Experimentally, Cs2O (R-3m) has an electron affinity of 0.6 eV (approximate). r²SCAN predicts that the (11-20) surface of Cs2O (R-3m) (10.7 Å film) has a CBM depth below vacuum of 1.2 eV.

GGA-PBEsol predicts that ordered CaI1.25Br0.75 (Cm, #8) has a formation energy of -1.9 eV per atom.

CHGNet 0.3.0 (machine-learned potential) gives the Al2CO (11-20) surface (P-6m2, #187) (t_film = 6.9 Å) a surface energy per unit area of 0.8 J/m^2.

r²SCAN gives a neutral Pt-site vacancy (VPt) in FePt (C2/m, #12) (32 atoms/cell) a density of states N(E) averaged over approximately E_F ± 0.4 eV of 0.809 states/eV per atom, a DOS spin polarization near E_F of -60.65 %, a net spin magnetisation per cell of 53.94 μ_B and a max. atomic spin moment m_s of 3.229 μ_B.

GGA-PBEsol predicts that a neutral H interstitial in Si3C (Imm2) (40-atom cell) has a density of states N(E) averaged over approximately E_F ± 0.4 eV of 0.111 states/eV per atom.

As measured, SiO2 (amorphous) has an electron mass of 0.5 m_e (film, tunnelling effective mass, thermally grown thin oxide, Fowler-Nordheim tunnelling). revPBE predicts that low cristobalite (SiO2) has an average electron effective mass of 0.57 m_e.

In the lab, Cr3Si (Pm-3n) shows a volume of 11.81 Å³/atom (diffraction). r²SCAN predicts that A15 Cr3Si has a volume per atom of 11 Å3/atom.

r²SCAN gives Li3Ag (Fm-3m) a calculated E_g of 0.0 eV.

r²SCAN gives the Al2NiCo (100) surface (P21, #4) (t_film = 4.6 Å) a ⟨d_NN⟩ of 2.346 Å, a film thickness t from the outermost nuclear positions of 2.970 Å and a smallest interatomic separation of 2.311 Å.

GGA-PBE predicts that the ordered Hf0.5Zr0.5N (010) surface (C2/m, #12) (t_film = 8.1 Å) has a work function of 3.3 eV.

vdW-DF predicts that a two-dimensional structure of MoSSe (Cm, #8) (5L) (remark: doubtful) has a CBM depth below vacuum of 4.5 eV.

AM05 gives the cubic GaMo4S8 (001) surface (t_film = 14.5 Å) (remark: doubtful) a work function of 4.9 eV.

r²SCAN predicts that Hg substituting for Al (HgAl) (next to 6 Al, 2 Cu and 4 Mo) in Al5CuMo2 (P4/mmm, #123) (5% Hg doping) has an a-axis lattice constant of 3.760 Å, a cell parameter along the c axis of 8.304 Å, an average bond length at the dopant site (12 nearest neighbors) of 2.796 Å and a ΔV_atom/V_atom of 1.311 %.

HSE06@PBE predicts that a neutral O interstitial defect (O_i) in CdPbSSe (R3m, #160) (28 atoms/cell) has a calculated maximum gap around the Fermi energy of 1.195 eV and a calculated E_gap (HOMO-LUMO) of 1.195 eV.

GGA-PBEsol gives the ordered PbZr0.5Ti0.5O3 (010) surface (Amm2, #38) (t_film = 12.0 Å) an ionization potential of 5.5 eV.

Experiment gives Ag (Fm-3m) a mean surface energy of 1.12 J/m² (polycrystal). PET-MAD-S 1.6 (machine-learned potential) gives the Ag (111) surface (t_film = 16.8 Å) a surface energy per unit area of 0.9 J/m^2.